{"compound": "Pb4Ga4GeS12", "space_group": "P-421c", "method": "PBE+D3", "lattice parameter along the a axis [Å]": 12.689, "unit-cell parameter c [Å]": 6.040, "observed": "a = 12.673, c = 6.128 Å"}
{"compound": "defect chalcopyrite HgGa₂S₄", "method": "r²SCAN+rVV10", "lattice parameter along the a axis [Å]": 5.544, "unit-cell parameter c [Å]": 10.194, "observed": "a = 5.507, c = 10.23 Å (tetragonal)"}
{"compound": "InBr₃", "space_group": "C2/m", "method": "HSE06", "lattice parameter along the a axis [Å]": 6.854, "unit-cell parameter b [Å]": 11.868, "unit-cell parameter c [Å]": 7.479, "crystallographic angle β [degrees]": 105.41, "observed": "a = 6.646, b = 11.641, c = 6.633 Å (diffraction, on the paper's own axes)"}
{"compound": "YNiSi3", "space_group": "Cmmm", "method": "BLYP", "lattice parameter along the a axis [Å]": 4.010, "unit-cell parameter b [Å]": 21.196, "unit-cell parameter c [Å]": 4.055, "observed": "a = 3.93, b = 21.021, c = 3.96 Å (single crystal, single-crystal X-ray diffraction, on the paper's own axes)"}
{"compound": "rocksalt KBr", "space_group": "Fm3̄m", "method": "RPBE", "lattice parameter along the a axis [Å]": 6.924, "observed": "a = 6.59 Å (rock salt, single crystal, X-ray diffraction)"}
{"compound": "Pd", "space_group": "Fm-3m", "method": "rVV10", "lattice parameter along the a axis [Å]": 3.981, "observed": "a = 3.89 Å (fcc, 298 K)"}
{"compound": "RbInS₂", "space_group": "C2/c", "method": "revPBE", "lattice parameter along the a axis [Å]": 11.496, "unit-cell parameter b [Å]": 11.495, "unit-cell parameter c [Å]": 16.171, "crystallographic angle β [degrees]": 100.24, "observed": "a = 11.065, b = 11.064, c = 15.58 Å (single crystal, 153 K, single-crystal X-ray diffraction, on the paper's own axes)"}
{"compound": "anatase TiO2", "space_group": "I41/amd", "method": "MS2", "lattice parameter along the a axis [Å]": 3.781, "unit-cell parameter c [Å]": 9.583, "observed": "a = 3.785, c = 9.514 Å (anatase)"}